DFT results

Calculations on TaPtS3Se [P3m1] with r2SCAN+D3(BJ) yield a cell volume per atom of 19.7 Å³ per atom.
With r2SCAN+D3(BJ), we obtain for TaMoSSe3 [P3m1] a cell volume per atom of 20.6 Å³ per atom.
Calculations on ordered Ca0.5Sr0.5F [C2/m, No. 12] with r2SCAN yield a cell volume per atom of 22.3 Å³ per atom.
With LDA, we obtain for As4S3O [P1, No. 1] (+1.5% biaxial strain in the (001) plane) a cell volume per atom of 20.3 Å³ per atom.
Calculations on ordered Sc0.5Al0.5N [C2/m, No. 12] with LDA yield a cell volume per atom of 11.1 Å³ per atom.
With r2SCAN+D3(BJ), we obtain for calcium monoaluminate [Fd-3m, No. 227] a cell volume per atom of 10.7 Å³ per atom. Measurements on CaAl2O4 (P21/c) find a volume of 12.73 Å³/atom (diffraction).
Calculations on Rb2H2SSe [Pm, No. 6] with SevenNet-l3i5 (machine-learned potential) yield a cell volume per atom of 28.9 Å³ per atom.
With PET-OMAD-S (machine-learned potential), we obtain for ZnAl3 [P-6m2] a cell volume per atom of 15.9 Å³ per atom.
Calculations on InAlB2N4 [Pm] with r2SCAN yield a cell volume per atom of 9.1 Å³ per atom.
With WC, we obtain for BaZn4GeSi2 [P4/mmm, No. 123] a cell volume per atom of 18.9 Å³ per atom.
Calculations on GaAl2N2As [Cm, No. 8] with r2SCAN yield a cell volume per atom of 13.9 Å³ per atom.
Calculations on Pd7Cu [Fm-3m, No. 225] with OFR2 yield a cell volume per atom of 14.3 Å³ per atom.
Calculations on SnSb2O6 [C2/c] with r2SCAN yield a cell volume per atom of 12.8 Å³ per atom.
Calculations on HgSnSe [Cmme, No. 67] with LDA yield a cell volume per atom of 24.8 Å³ per atom.
With PBEsol, we obtain for TiAl2 [Pmmn, No. 59] a cell volume per atom of 16.3 Å³ per atom. In experiments on TiAl2 (Cmmm), the volume is 16.09 Å³/atom (diffraction).
Calculations on Ta3Nb4 [I4/mmm, No. 139] (-0.8% biaxial strain in the (001) plane) with MS-B86bl yield a cell volume per atom of 17.7 Å³ per atom.
Calculations on CsNaPdH2 [R3m, No. 160] with HSE06 yield a cell volume per atom of 26.6 Å³ per atom.
Calculations on Cs2RbNi3H9 [R-3m, No. 166] with r2SCAN yield a cell volume per atom of 13.0 Å³ per atom.
Calculations on MgPtPd2 [P4/mmm, No. 123] (+1% biaxial strain in the (001) plane) with r2SCAN yield a cell volume per atom of 15.3 Å³ per atom.
Calculations on AcAg2BSe3S [P1] with vdW-DF2 yield a cell volume per atom of 24.8 Å³ per atom.
Calculations on LiNbRhIn [F-43m, No. 216] with PBEsol yield a cell volume per atom of 15.4 Å³ per atom.
Calculations on K2PbI4 [C2/m] with MACE-MPA-0 (machine-learned potential) yield a cell volume per atom of 46.1 Å³ per atom.
With PBEsol, we obtain for Pb2Sn2SeTe3 [R3m] a cell volume per atom of 30.9 Å³ per atom.
With BEEF-vdW, we obtain for PdAuCuSn2 [P3m1, No. 156] a cell volume per atom of 20.1 Å³ per atom.